DFT results

When CaZnSn2 (space group P4/mmm) is calculated with LAK, the electronic density of states near the Fermi level (within about 0.2 eV) is 0.445 states/eV per atom. We ran MACE-MPA-0+D3(BJ) (machine-learned potential) on orthorhombic GeSiO₄ (space group Cmmm, #65) (-1% uniaxial strain along [100]) and found that its volume is 8.7 Å³ per atom. We ran LDA on CsCl-type RhIn (space group Pm-3m) and found that its volume is 15.7 Å³ per atom. Measurements on RhIn (Pm-3m) find a volume of 16.32 Å³/atom (diffraction). We ran PET-OMat-S (machine-learned potential) on Sc2GaN3 (space group Immm) (+3.6% uniaxial strain along [100]) and found that its total energy per atom referenced to zero strain is 14.90 meV per atom and its uniaxial stress (tension positive) is 11.72 GPa.